DFT results

Hg2 Se4 Sn1 in I4̄2m, no. 121 by r2SCAN+rVV10 -> cell volume per atom 28.9 Å^3/atom; vs observed: Hg2 Se4 Sn1 (I-4): volume 27.55 Å³/atom (diffraction)
Cu1 F7 Tc1 in C2/c, no. 15 by r2SCAN+U -> cell volume per atom 15.3 Å^3/atom
MgHf2Cu2 in P4/mbm by r²SCAN -> cell volume per atom 17.5 Å^3/atom
Mn3 Si5 in P4̄n2, no. 118 by r²SCAN -> cell volume per atom 11.9 Å^3/atom
Zr3Ag4Zn2 in Cccm by r²SCAN -> cell volume per atom 17.9 Å^3/atom
Mn1 O4 Sb1 in Cmmm, no. 65 by r2SCAN+U+rVV10 -> cell volume per atom 11.3 Å^3/atom
Hf1 Ni10 Sc1 in Pmmm, no. 47 by r²SCAN -> cell volume per atom 12.4 Å^3/atom
Pt6Cu5Ga in Immm by r²SCAN -> cell volume per atom 13.6 Å^3/atom